Simulation summary

[GFN1-xTB (tight binding)] ordered MoS1.5Se0.5 (space group P3m1, No. 156) (remark: doubtful: it relaxed to a cell whose proportions differ from the given one's by over 8%): calculated smallest direct gap = 0.937 eV
[HSE06@PBE] ordered Ge0.5Sn2.5N4 (space group Pm, No. 6), +4.5% shear strain between [001] and [010]: calculated smallest direct gap = 1.161 eV
[PBE0@PBE] InGa2Al3N6 (space group P3m1, No. 156), -2% uniaxial strain along [0001]: calculated smallest direct gap = 3.228 eV
[HSEsol] Ga2YBN4 (space group Cm, No. 8): calculated smallest direct gap = 2.659 eV
[HSE06@PBE] Ga4Al2P3Sb3 (space group P-4m2, No. 115), -1.2% uniaxial strain along [110]: calculated smallest direct gap = 0.844 eV
[HSE06@PBE] Mg2AsCl (space group P3m1, No. 156), +1.2% biaxial strain in the (0001) plane: calculated smallest direct gap = 2.079 eV
[DFT (PBE)] HfZr2SiO8 (space group C222, No. 21): calculated smallest direct gap = 3.491 eV
[DFT-LDA] stishovite (silica) (space group P42/mnm, No. 136): calculated smallest direct gap = 5.658 eV; vs observed: optical gap 8.75 eV (single crystal, 290 K, optical absorption threshold)
[PBE0@PBE] Ge4SSe2Te (space group Pm), +1.2% uniaxial strain along [100]: calculated smallest direct gap = 1.814 eV
[HSE03] BaAuTeF (space group P4/nmm): calculated smallest direct gap = 1.238 eV
[HSE06@PBE] InGa4AlAs6 (space group P3m1, No. 156): calculated smallest direct gap = 0.990 eV
[LDA (VWN)] InAlP2 (space group P-4m2): calculated smallest direct gap = 1.279 eV; vs observed: In0.5Al0.5P (zincblende random alloy, F-43m): smallest direct gap 2.6 eV (film, low-temperature optical absorption)
[HSE06@PBE] antimony oxysulfide (space group P4/nmm, No. 129): calculated smallest direct gap = 0.352 eV
[r2SCAN+D3(BJ)] diaspore (HAlO2) (space group Pnma): calculated smallest direct gap = 6.713 eV
[PBE0] AlBN2 (space group Pmm2, No. 25), at 1.5 GPa: calculated smallest direct gap = 4.548 eV
[DFT (PBE)] cubic SrZrO3 (space group Pm-3m): calculated smallest direct gap = 3.611 eV
[PBE0@PBE] InAl2N3 (space group Cm, No. 8), +3% biaxial strain in the (010) plane: calculated smallest direct gap = 2.968 eV
[GW (G0W0 from PBEsol)] NaYAsBr (space group R3m, No. 160), +1% biaxial strain in the (0001) plane: calculated smallest direct gap = 3.088 eV
[B3LYP] CuInCl4 (space group P2/m, No. 10), at 2 GPa: calculated smallest direct gap = 2.441 eV
[r2SCAN meta-GGA] Ba2HfS4 (space group I4/mmm, No. 139): calculated smallest direct gap = 1.343 eV
[HSE03] ScInAl2N4 (space group P3m1, No. 156), at 1.5 GPa: calculated smallest direct gap = 2.518 eV
[DFT (PBE)] Ca2ZrHfO6 (space group P4mm): calculated smallest direct gap = 3.877 eV
[GW (G0W0 from PBEsol)] gallium nitride (space group P63/mmc, No. 194), at 1.5 GPa: calculated smallest direct gap = 2.881 eV; vs observed: GaN (hexagonal, P63mc) at ambient pressure: band gap 3.5 eV (0 K)
[PBE0@PBE] ordered Si0.625Ge0.375 (space group P-43m, No. 215), +2.4% biaxial strain in the (111) plane, other dimensions held: calculated smallest direct gap = 1.587 eV